Simulation summary

- ZnCN2 in I-42d: GW (G0W0 from HSE06) calculated band gap 6.03 eV; vs experiment: band gap = 4.32 eV (indirect gap)
- MoBr2Cl2 in Immm: r2SCAN+D4 binding energy of chains 137 meV/Å, free chain's energy above the lowest solid 193 meV/Å
- ScNi2Si2 in I4/mmm, temperature: 1600: PET-MAD corrected by r2SCAN, by classical dynamics at 300 K linear thermal expansion at 300 K in dynamics under a potential corrected by DFT 11.9 10⁻⁶/K
- Ga2Si2O7 in C2/c, (100) face: r²SCAN surface energy 0.87 J/m2
- B20 SnRh: r²SCAN calculated band gap 0.00 eV
- olivine-type magnesium thioaluminate: r²SCAN net moment 0.00 μB/atom
- δ-yttrium(II) hydride in Fm-3m, (110) face: r²SCAN surface energy 1.13 J/m2
- CuAgF3 in P21/c: r2SCAN+U+rVV10 volume 12.2 Å³/atom
- ordered Sc0.25Al0.75N in Cm: r²SCAN energy of formation -1.61 eV/atom
- In8IrCa2 in P4/mmm: r²SCAN density 7.44 g/cm³, energy above competing phases 14 meV/atom, cohesive energy 3.19 eV/atom, states at Fermi level 0.37 per eV per atom
- VHfF6 in Fm-3m: r²SCAN volume 16.7 Å³/atom; vs experiment: volume = 16.25 Å³/atom (diffraction)
- Al3MnTa2 in Cmcm: r²SCAN volume 15.2 Å³/atom